Calculated properties

GGA-PBEsol run on Fe7Co (Fm-3m) (remark: doubtful) finished: volume per atom = 10 Å³/atom
OFR2 run on CsKH2Br4 (I422) finished: volume per atom = 30 Å³/atom
rVV10 run on CI4 (C2/c) finished: volume per atom = 37 Å³/atom
r²SCAN run on CuAu-ordered CuInS2 (P-4m2), biaxial ε∥ = -1.6%, (001) plane finished: volume per atom = 21 Å³/atom [measured: unstrained CuInS2 (I-42d): volume = 21.04 Å³/atom (diffraction)]
WC run on Ge6Se5Te (C2/m), at a pressure of 0.5 GPa finished: volume per atom = 23 Å³/atom
r2SCAN+rVV10 run on C12H12CrO6 (R3), at a pressure of 0.5 GPa finished: volume per atom = 9 Å³/atom [measured: C12H12CrO6 (R3) at ambient pressure: volume = 10.30 Å³/atom (293 K, diffraction)]
PET-MAD-S 1.6 (machine-learned potential) run on MgGaAlSe3Te (P1) finished: volume per atom = 27 Å³/atom
PET-OMat-S (machine-learned potential) run on CuInSnTeSe3 (P1), under uniaxial strain of -2.4% in the [010] direction finished: volume per atom = 29 Å³/atom
GGA-PBEsol run on Ba2SrRu3O9 (R-3m), at 3 GPa finished: volume per atom = 13 Å³/atom
r²SCAN run on GaAl4As2Sb3 (I-4m2) finished: volume per atom = 27 Å³/atom
r²SCAN run on Ca4SnGeSe6 (C2/m) finished: volume per atom = 26 Å³/atom
PET-MAD-S 1.6 (machine-learned potential) run on Al3BP4 (R3m) finished: volume per atom = 18 Å³/atom